1. Sb2RuAlO6 (No. 12), at p = 3 GPa: PBEsol magnetization M 0.06 Bohr magnetons per atom
2. SnTe, sheet, +0.75% uniaxial strain in its plane, at right angles to a shortest lattice vector: PBE (remark: doubtful: the k-points may have missed a band edge, or a crossing of bands) calculated direct band gap 0.748 eV
3. CdZnO2 (No. 115): PBEsol B_0 123 GPa
4. Zr3V3C4 (No. 156), using the Zr3Ti3C4 cell parameters: optB88-vdW calculated band gap 0.00 eV
5. CsKS (F-43m): LDA electron band mass 0.34 m_e
6. TiMoSe4 (Pmma), at 3 GPa: LDA mean density of states in a window of roughly ±0.4 eV centred on E_F 0.613 states/eV per atom
7. rutile GeO2 (P42/mnm), +0.5% biaxial strain in the (001) plane: HSE06@PBE calculated band gap 2.92 eV; vs lab value: unstrained GeO2 (rutile, P42/mnm): band gap 4.6 eV (single crystal, spectroscopic ellipsometry)
8. SbFeNi2O6 (No. 146), under biaxial strain of -1% in the (0001) plane: PBE maximum atom-resolved spin moment 1.507 Bohr magnetons, strain energy E_s 2.200 meV per atom, average in-plane stress (tensile positive) -3.169 GPa
9. WMo3Se8 (No. 187): PBE+D3(BJ) volume 19.8 Å3/atom
10. Ti3MoAl8 (No. 38), -0.75% [100] uniaxial strain: r2SCAN volume 15.4 Å3/atom
11. PbCdS2O6 (No. 6): PBEsol calculated direct band gap 3.188 eV
12. FeCoCdPb (No. 99): SevenNet-l3i5 (machine-learned potential) (remark: without LO-TO splitting) top zone-centre optical mode 173 cm-1
13. In2BSb3 (Imm2), -1.2% uniaxial strain along [001]: PBE mean density of states in a window of roughly ±0.2 eV centred on E_F 0.069 states/eV per atom
14. LuBiAl2O6 (P4/mmm), at 7.5 GPa: PBE lowest zone-centre optic mode frequency (negative when imaginary) -251.8 cm-1
15. CdZnSi2O6 (R3): PBEsol heat of formation -2.16 eV/atom
16. ZrO2 (No. 29): MACE-MPA-0 (machine-learned potential) E − E_fluorite -51.48 meV per atom
17. CaPd2Ge2 (No. 139), under biaxial strain of +1.5% in the (001) plane: PET-OMAD-S (machine-learned potential) volume 18.6 Å3/atom
18. CoCl2 (No. 12): optB86b-vdW maximum atom-resolved spin moment 2.471 Bohr magnetons; vs lab value: CoCl2 (rhombohedral, R-3m): ordered moment 3.1 μB (for Co, neutron diffraction)
19. Na5AgTe3 (P-62m): PBEsol volume 32.2 Å3/atom
20. ZrSiCSn (No. 156): optB86b-vdW mean density of states in a window of roughly ±0.4 eV centred on E_F 0.463 states/eV per atom
21. fluorite-type CoSi2 (Fm-3m): GFN1-xTB (tight binding) B_0 174 GPa; vs lab value: CoSi2 (Fm-3m): bulk modulus 158 GPa (298 K, 660 Å film on Si(100), from fitted C11 and C12, Brillouin scattering)
22. L12 VPt3: PBEsol ρ 18.23 g/cc, average nearest-neighbor distance 2.736 Å, lattice parameter a 3.870 Å, average distance from the V site to its 12 nearest neighbors 2.736 Å; vs lab value: a = 3.879 Å (diffraction)
23. baddeleyite-type TiO2 (P21/c): PBE volume 10.0 Å3/atom; vs lab value: volume 8.68 Å³/atom (diffraction)
24. WMoV2O8 (No. 65): PET-OMat-S (machine-learned potential) (remark: doubtful: it relaxed to a cell whose proportions differ from the given one's by over 8%) volume 11.4 Å3/atom